[rev-vdW-DF2] Sn₂ZnNa₂S₆ in Fdd2, no. 43: atomic volume = 25 Å^3/atom [experimental value: volume = 25.28 Å³/atom (293 K, diffraction)]
[revTPSS] CaTi2O4-type Cr₂MgO₄: formation energy per atom = -2.2 eV atom⁻¹ [experimental value: Cr2MgO4 (picrochromite, Fd-3m): formation enthalpy = -1783.6 kJ/mol (298.15 K)]
[vdW-DF2] ilmenite-type TiNiO₃: spin contribution to the Ni magnetic moment = 1.52 Bohr magnetons [experimental value: ordered moment = 2.3 μB (for Ni, neutron diffraction)]
[HSE] TiBaSi₃O₉ in P6̄c2, no. 188: atomic volume = 13 Å^3/atom [experimental value: volume = 13.31 Å³/atom (diffraction)]